DFT results

| compound | space group | system | measured | method | remark | result |
|---|---|---|---|---|---|---|
| Fe6GeSi2Sn3 | P-6m2 | - | - | GGA-PBEsol | - | magnetic moment 0.65 μ_B/atom |
| NbMoSe4 | Cm | sheet, 1 layer | - | PBE+D3(BJ) | - | formation energy from the elements -0.64 eV atom⁻¹ |
| As3Mg2Sn2(11-20) surface | R3m | 10.1 Å thick layer | - | LDA | - | D(E) averaged from about 0.2 eV below to about 0.2 eV above E_F 0.160 states/eV per atom |
| Heusler AlNi2Ti(110) surface | - | 4.2 Å thick layer | - | LDA | - | work function 4.51 eV |
| IrO4Rh(100) surface | Cmmm | 6.4 Å thick layer | - | GGA-PBE | - | mean nearest-neighbor separation 1.962 Å; film thickness t from the outermost nuclear positions 5.727 Å; minimum distance between any two atoms 1.920 Å |
| h-ScN | P63/mmc | - | ScN (Fm-3m): volume 11.39 Å³/atom (diffraction) | LDA | - | volume per atom 12.9 Å³ per atom |
| CoLa2Ni(11-20) surface | R3m | 4.0 Å thick layer | - | GGA-PBE | doubtful: the cell's symmetry or starting geometry may have kept it from a lower structure | work function 2.87 eV |
| Pb5Se3Te2 | C2/m | - | - | HSE06 | - | theoretical largest energy gap near the Fermi level 0.789 eV; theoretical occupied-unoccupied gap 0.789 eV |